crystal	space group	system	theory	result	experiment
chalcopyrite CuAlSe2	I-42d	-	DFT-PBE	energy of formation -0.63 eV/atom	-
cubic SrTiO3	Pm-3m	-	rSCAN	volume 12.0 Å³/atom	volume 11.91 Å³/atom (diffraction)
GaAl3Cd2S8	C2, no. 5	+4.5% biaxial strain in the (010) plane	DFT-PBEsol	energy relative to the unstrained cell 11.11 meV/atom; mean in-plane stress, positive in tension 1.783 GPa	-
ZnCuO2	P-4m2, no. 115	-	SevenNet-l3i5 (machine-learned potential)	bulk modulus 127 GPa	-
TaVO4	P-4m2, no. 115	-	DFT-PBEsol	lowest optical phonon at the zone centre (negative if imaginary) -103.3 cm⁻¹	-
NiCoIrSi6	I4mm, no. 107	-	DFT-PBE	lattice constant a 3.869 Å; lattice constant c 16.80 Å; density 6.314 g/cm³; mean distance to the nearest neighbour 2.357 Å; shortest distance from Co to its first shell of neighbours 2.320 Å; longest distance from Co to its first shell of neighbours 2.357 Å	-
SnGeO4	I41md, no. 109	+1.5% biaxial strain in the (001) plane	DFT-r2SCAN	hole mass (harmonic mean over directions) 1.452 m_e	-
GeH	P-3m1	on the lattice of SiH	r²SCAN+rVV10	mean distance to the nearest neighbour 1.530 Å; mean distance from the Ge site to its first shell of neighbours 1.530 Å	-